Calculations on orthorhombic Pb4SeS2Te (Pmmm) with HSE06 yield a calculated bandgap energy of 0.5 eV.

With HSE06, we obtain for hexagonal Ti6AlSi (P-6m2) a calculated bandgap energy of 0.0 eV.

Calculations on γ-TaNO (+1.2% biaxial strain in the (100) plane) with mTASK yield a calculated bandgap energy of 3.0 eV. Measurements on unstrained TaNO (C2/m) find a band gap of 2.03 eV (powder, optical).

Calculations on rhombohedral Hg7Se6Te (R3m) (at 0.5 GPa) with PBEsol yield a calculated bandgap energy of 0.0 eV.

Calculations on face-centered cubic Ag (+2% uniaxial strain along [110], other dimensions held) with HSE12s yield a calculated bandgap energy of 0.0 eV. When unstrained Ag (Fm-3m) is measured, the band gap is 0 eV (a metal, no gap).

With LDA, we obtain for cubic NSe2 (Im-3) a calculated bandgap energy of 0.0 eV.

With HLE17, we obtain for bcc Mo (+0.5% uniaxial strain along [110]) a calculated bandgap energy of 0.0 eV. Experiment gives unstrained Mo (Im-3m) a band gap of 0 eV (a metal, no gap).

Calculations on orthorhombic W3Ir5 (Amm2) with MS-PBEl yield a calculated bandgap energy of 0.0 eV.

With RS-DDH, we obtain for orthorhombic Sr2MgSe3 (Immm) a calculated bandgap energy of 3.4 eV.

Calculations on 2H-ZnSe (+1% uniaxial strain along [11-20]) with PBE0 yield a calculated bandgap energy of 3.1 eV. In experiments on unstrained ZnSe (wurtzite, P63mc), the band gap is 2.8 eV.

Calculations on tetragonal Al2S3 (I41md) with DSH yield a calculated bandgap energy of 5.2 eV. Experiment gives Al2S3 (α, P61) a band gap of 4.1 eV (300 K).

With HSE06, we obtain for ScTiNO2 (I212121) a calculated bandgap energy of 2.5 eV.

With SCAN, we obtain for rhombohedral ZnSiAs2 (R3m) (at 1.5 GPa) a calculated bandgap energy of 0.0 eV. When ZnSiAs2 (chalcopyrite, I-42d) at ambient pressure is measured, the band gap is 1.74 eV (298 K, pseudodirect).

With r2SCAN, we obtain for Ca2PtAu3 (R-3m) (on the lattice of Ca2PtNi3) a calculated bandgap energy of 0.0 eV.

Calculations on rhombohedral MgCdZn2S4 (R3m) with PBEsol+U yield a calculated bandgap energy of 1.7 eV.

Calculations on monoclinic CdHg2S2Se (C2) with HSE06 yield a calculated bandgap energy of 1.8 eV.